Q: What does hybrid DFT (HSE06) give for ScNi4Li (F-43m)?
A: The theoretical VBM–CBM gap is 0.0 eV.

Task: estimate the hybrid DFT (HSE06) result for trigonal CoAuAg4Sn6 (P-3m1).
Answer: theoretical VBM–CBM gap 0.0 eV

Task: estimate the DD-PBE0 result for cubic perovskite KTaO3 ((110) biaxial strain, ε = +2%).
Answer: theoretical VBM–CBM gap 3.5 eV
In the lab, unstrained KTaO3 (Pm-3m) shows a band gap of 3.55 eV (295 K, spectroscopic ellipsometry).

Q: What does PBEsol+DMFT give for FeRuO4 (I41md) (on the lattice of FeSbO4)?
A: The theoretical VBM–CBM gap is 0.0 eV.

Q: What does DFT (r2SCAN) give for trigonal Ba3La6Fe2Co (P-31m)?
A: The theoretical VBM–CBM gap is 0.0 eV.

Task: estimate the hybrid DFT (HSE06) result for cubic MnZnGa4O8 (F-43m) ((111) biaxial strain, ε = +1%).
Answer: theoretical VBM–CBM gap 2.7 eV

Q: What does v2-sregTM give for rhombohedral Ru2Sb3 (R-3c) (lattice parameters set to Fe2Sb3 values)?
A: The theoretical VBM–CBM gap is 0.0 eV.

Q: What does hybrid DFT (HSE06) give for trigonal InAlPBi (P3m1)?
A: The theoretical VBM–CBM gap is 0.0 eV.

Q: What does PBEsol+DMFT give for tetragonal VS (I41md)?
A: The theoretical VBM–CBM gap is 0.0 eV.

Task: estimate the HSE12s+SOC result for orthorhombic Al2In4N3As3 (Amm2).
Answer: theoretical VBM–CBM gap 0.0 eV

Q: What does hybrid DFT (HSE06) give for IrRhIn4 (P4/mmm)?
A: The theoretical VBM–CBM gap is 0.0 eV.

Task: estimate the M06-SX result for Li3N (Pm-3m).
Answer: theoretical VBM–CBM gap 1.8 eV
Measurements on Li3N (hexagonal alpha-Li3N, P6/mmm) find a band gap of 2.18 eV (single crystal, optical measurement).